In experiments on Ca (Fm-3m), the volume is 43.63 Å³/atom (299 K, diffraction). When hcp Ca in No. 194 is calculated with OFR2, the volume per atom is 41.5 A^3/atom. When HgCu2SiS4 in No. 121 is calculated with PBEsol, the volume per atom is 18.8 A^3/atom. When SnTiSi2O8 in No. 47 is calculated with MACE-MPA-0 (machine-learned potential), the volume per atom is 9.9 A^3/atom. When the hafnium antimonide HfSb in No. 198 is calculated with r2SCAN+SOC, the volume per atom is 22.0 A^3/atom. We ran r2SCAN on Li3Ca3Zn5Sn intermetallic in No. 44 and found that its volume per atom is 21.0 A^3/atom. When the cesium potassium nickel fluoride Cs2KNiF6 in No. 225 is calculated with r2SCAN (remark: doubtful: the run may have ended in a false, metastable or unconverged electronic or spin state), the volume per atom is 18.0 A^3/atom. When HfNbInC in P-3m1 is calculated with SevenNet-0 (machine-learned potential), the volume per atom is 17.0 A^3/atom. We ran PET-MAD-S 1.6+D3(BJ) (machine-learned potential) on CdMgHg8Se8Te2 in No. 5 and found that its volume per atom is 30.0 A^3/atom. We ran r2SCAN+rVV10 on Ca2NiCuSn4 intermetallic in No. 38 and found that its volume per atom is 23.1 A^3/atom. We ran PBEsol on Fe3Pd2Pt2Ni2 in Cm and found that its volume per atom is 12.9 A^3/atom. We ran PET-OMAD-S (machine-learned potential) on AgSbSe in Pnma and found that its volume per atom is 28.4 A^3/atom. We ran PBEsol on TiRu2Ge in Fm-3m and found that its volume per atom is 13.6 A^3/atom. We ran Stillinger-Weber (force field) on HgZn3S2Se2 in No. 5 and found that its volume per atom is 22.6 A^3/atom. When V5Cr intermetallic in No. 65 is calculated with PET-OMat-S (machine-learned potential), the volume per atom is 13.1 A^3/atom. We ran HSE06 on rock-salt RaO and found that its volume per atom is 23.3 A^3/atom. When NiAlPb in F-43m is calculated with EAM (force field), the volume per atom is 21.8 A^3/atom.